Calculated properties

r2SCAN gives silver bismuthate in R-3 (+1.2% uniaxial strain along [0001]) a cell length a of 5.667 angstrom, a unit-cell edge length c of 15.98 angstrom, a calculated density of 8.179 g/cm3, an average nearest-neighbor distance ⟨dNN⟩ of 2.164 angstrom, a shortest center-to-vertex distance in the O coordination polyhedron of 2.119 angstrom and a longest center-to-vertex distance in the O coordination polyhedron of 2.343 angstrom. When unstrained AgBiO3 (R-3) is measured, a = 5.641, c = 16.118 Å (neutron powder diffraction). When unstrained AgBiO3 (ilmenite-type, R-3) is measured, the density is 8.18 g/cm³ (296 K, from unit cell, neutron powder diffraction).

PBEsol predicts that Ga2BAl3N6 in P31m (+2% biaxial strain in the (0001) plane) has a cell length a of 5.382 angstrom, a unit-cell edge length c of 4.849 angstrom, a calculated density of 4.303 g/cm3, an average nearest-neighbor distance ⟨dNN⟩ of 1.787 angstrom, a shortest center-to-vertex distance in the Ga coordination polyhedron of 1.954 angstrom and a longest center-to-vertex distance in the Ga coordination polyhedron of 2.008 angstrom.

PBE predicts that rock salt calcium monoselenide in Fm-3m has a cell length a of 5.963 angstrom, a calculated density of 3.729 g/cm3, an average nearest-neighbor distance ⟨dNN⟩ of 2.982 angstrom, a shortest center-to-vertex distance in the Se coordination polyhedron of 2.982 angstrom and a longest center-to-vertex distance in the Se coordination polyhedron of 2.982 angstrom. When it is measured, a = 5.924 Å and the density is 3.82 g/cm³.

PBEsol predicts that FeSeS in Pmn21 (+1.2% biaxial strain in the (100) plane) has a cell length a of 3.431 angstrom, a b of 4.619 angstrom, a unit-cell edge length c of 5.595 angstrom, a calculated density of 6.249 g/cm3, an average nearest-neighbor distance ⟨dNN⟩ of 2.273 angstrom and a shortest center-to-vertex distance in the S coordination polyhedron of 2.244 angstrom.

LDA predicts that La2GaAlO6 in P4/mmm has a cell length a of 3.789 angstrom, a unit-cell edge length c of 7.578 angstrom, a calculated density of 7.183 g/cm3 and an average nearest-neighbor distance ⟨dNN⟩ of 2.033 angstrom.

PBE predicts that Pb2CuCdO4 in P4/mmm (at 1.5 GPa) has a cell length a of 3.840 angstrom, a unit-cell edge length c of 9.131 angstrom, a calculated density of 8.071 g/cm3, an average nearest-neighbor distance ⟨dNN⟩ of 2.116 angstrom, a shortest center-to-vertex distance in the Cd coordination polyhedron of 1.982 angstrom and a longest center-to-vertex distance in the Cd coordination polyhedron of 1.982 angstrom.

PBE+U gives LaPrCr2O6 in Pmc2_1 a cell length a of 7.859 angstrom, a b of 5.537 angstrom and a unit-cell edge length c of 5.606 angstrom.

r2SCAN predicts that Hf2Si2SO7 in Cm has a cell length a of 9.237 angstrom, a b of 6.537 angstrom, a unit-cell edge length c of 6.075 angstrom, a calculated density of 6.398 g/cm3, an average nearest-neighbor distance ⟨dNN⟩ of 1.741 angstrom and a conventional unit-cell parameter β of 128.0 deg.

PBE gives Co4B3 in C2/c (+0.5% uniaxial strain along [001]) a cell length a of 6.294 angstrom, a b of 4.894 angstrom, a unit-cell edge length c of 7.685 angstrom, a calculated density of 7.665 g/cm3, an average nearest-neighbor distance ⟨dNN⟩ of 1.965 angstrom and a shortest center-to-vertex distance in the Co coordination polyhedron of 2.004 angstrom.

r2SCAN+rVV10 predicts that Ga4N3Sb in P3m1 (at 2 GPa) has a cell length a of 3.149 angstrom, a unit-cell edge length c of 13.80 angstrom, a calculated density of 6.201 g/cm3, an average nearest-neighbor distance ⟨dNN⟩ of 2.034 angstrom, a shortest center-to-vertex distance in the Ga coordination polyhedron of 1.929 angstrom and a longest center-to-vertex distance in the Ga coordination polyhedron of 1.984 angstrom.

PBE predicts that TlInClBr in P4mm has a cell length a of 3.970 angstrom, a unit-cell edge length c of 8.018 angstrom, a calculated density of 5.709 g/cm3, an average nearest-neighbor distance ⟨dNN⟩ of 3.274 angstrom, a shortest center-to-vertex distance in the Cl coordination polyhedron of 3.234 angstrom and a longest center-to-vertex distance in the Cl coordination polyhedron of 4.017 angstrom.

PBEsol gives MgPb in Pmma (-1% uniaxial strain along [010]) a cell length a of 5.362 angstrom, a b of 3.504 angstrom, a unit-cell edge length c of 5.364 angstrom, a calculated density of 7.629 g/cm3, an average nearest-neighbor distance ⟨dNN⟩ of 3.198 angstrom and a shortest center-to-vertex distance in the Mg coordination polyhedron of 3.198 angstrom.